Calculated properties

crystal  symmetry  case  theory  remark  result  lab value
B3 AlSb  -  -  B3PW91  -  calculated energy band gap 2.2 eV  band gap = 1.6 eV
Y2Cl3  C2/m  +3.6% biaxial strain in the (001) plane  GGA-PBE  doubtful  direction-averaged hole mass mh (harmonic mean) 2.657 m₀  -
NiMnFe2  P2/m  -  GGA-PBE  not the ground state  magnetic moment per atom 1.1 μB per atom  -
tiemannite (HgSe)  -  -  SCAN  -  cell volume per atom 29 A^3/atom  volume = 28.07 Å³/atom (diffraction)
Ni2HgSi  P4/mmm  -  GGA-PBE  -  formation energy -0.2 eV per atom  -
SnGe4Si  P3m1  -1.5% biaxial strain in the (11-20) plane  MACE-MPA-0 (machine-learned potential)  without LO-TO splitting  ω_max(Γ) 337 cm^-1  -
LaLi3  Fm-3m  -  SCAN  -  formation energy 0.2 eV per atom  -
3R β-CuCNS  -  -  B3LYP  -  calculated minimum direct band gap 4.132 eV  CuCNS (rhombohedral beta-CuCNS, R3m): smallest direct gap = 3.84 eV (film, UV-vis absorption)